Calculated properties

At the r2SCAN level, the point defect V_Al (q = 0) in Hf2FePdCu2Al2 in Pmm2, #25 (32-atom simulation cell, with respect to the elemental phases) shows a defect formation enthalpy ΔHf of 3.52 eV. At the HSE06 level, the point defect V_O (q = 0) (site 2 of 3) in chromium manganese oxide (Cr3Mn3O8) in C2/m, #12 (28-atom supercell) (remark: not the ground state) shows a calculated widest DOS gap near the Fermi level EF of 1.361 eV, a calculated energy separation between the highest filled and lowest empty states of 1.361 eV, a M_tot per cell of 46 μB and a highest spin moment of any atom of 4.329 μB. At the HSE06 level, a (0 0 1) slab of magnesium nickel oxide (MgNiO3) in Pnma, #62 (4.9 Å thick film) shows a valence band maximum below the vacuum level of 7.12 eV. According to r2SCAN+SOC, the point defect As_Te (q = 0) (site 2 of 2) in TlAsTe2 in R3m, #160 (28-atom simulation cell, with respect to the elemental phases) (remark: doubtful: it includes the strain energy of another functional's geometry) has a defect formation enthalpy ΔHf of 0.63 eV. According to HSE12, calcium iridium gallium silicide (Ca2Ir2GaSi) in P4mm, #99 has a calculated band gap of 0.00 eV. At the BEEF-vdW level, the point defect B_i (q = 0) in palladium gold phosphide (Pd3AuP8) in R-3, #148 (24-atom simulation cell, with respect to the elemental phases) (remark: doubtful: it includes the strain energy of another functional's geometry) shows a defect formation enthalpy ΔHf of 2.32 eV. As measured, GaS (3-layer polytype, R-3m) has a band gap of 2.55 eV (film, room-temperature photoluminescence). According to HSE06, GaS in R-3m has a calculated widest DOS gap near the Fermi level EF of 2.115 eV and a calculated energy separation between the highest filled and lowest empty states of 2.115 eV. At the M08-HX level, BiSb5Se6Te3 in P1, #1 shows a calculated widest DOS gap near the Fermi level EF of 2.849 eV and a calculated energy separation between the highest filled and lowest empty states of 2.849 eV.